formula  symmetry  system  functional  remark  result  observed
WMoS4  -  sheet, -1% biaxial strain in its plane  PBE  -  energy relative to the unstrained cell 3.477 meV/atom; mean in-plane stress, positive in tension -1.765 N/m  -
Sc3GaN4  No. 12  using the Sc3InN4 cell parameters  PBEsol  -  mean distance to the nearest neighbour 2.241 Å; mean distance from the Ga site to its 6 nearest neighbours 2.245 Å  -
beta-CuCl  -  -  HSEsol  -  calculated band gap 2.26 eV  CuCl (F-43m): band gap = 3.39 eV (2 K)
CrMo3O12  No. 6  uniaxially strained by -0.5% along [010]  rVV10  -  hole mass (harmonic mean over directions) 1.831 m_e; energy relative to the unstrained cell 0.150 meV/atom; uniaxial stress, positive in tension -0.889 GPa  -
tetragonal ZrO2  -  +3.38% shear deformation between [110] and [001]  rigid-ion Morse (force field)  doubtful  energy relative to the unstrained cell 4.370 meV/atom; shear stress 3.766 GPa  -
TiTaGe2  Pmm2  -2% biaxial strain in the (100) plane  SCAN  -  density of states within about 0.2 eV of the Fermi level 0.451 states/eV per atom; mean Fermi velocity 5.759 10⁵ m/s  -
brookite TiO2  No. 61  uniaxially strained by -3% along [001]  HSE06  -  calculated smallest direct gap 3.751 eV  unstrained TiO2 (brookite, Pbca): band gap = 3.2 eV (direct)
β-quartz GeO2  -  under 6 GPa  PBE  -  volume 15.7 Å³ per atom  GeO2 (P42/mnm) at ambient pressure: volume = 9.20 Å³/atom (diffraction)
NbCoAl2  No. 119  -  revPBE  -  volume 14.8 Å³ per atom  -
Ni2B  No. 140  (100)-plane biaxial strain: +2%  PBE  -  lattice constant c 4.351 Å; density 7.887 g/cm³; mean distance to the nearest neighbour 2.130 Å; shortest distance from Ni to its first shell of neighbours 2.130 Å; longest distance from Ni to its first shell of neighbours 2.788 Å  unstrained Ni2B (CuAl2 type (C16), I4/mcm): a = 4.98, c = 4.24 Å; unstrained Ni2B (I4/mcm): density = 7.9 g/cm³ (298 K)
VPtS2Se2  P-3m1  -  revTPSS  -  density of states within about 0.2 eV of the Fermi level 0.515 states/eV per atom; spin polarisation near the Fermi level 72.61 %; largest spin moment on one atom 1.390 μB  -
LiCo2P2O8  No. 5  -  PBE+U  -  lattice constant a 6.755 Å; lattice constant b 7.719 Å; lattice constant c 6.877 Å; β of the conventional cell 90.40 °  -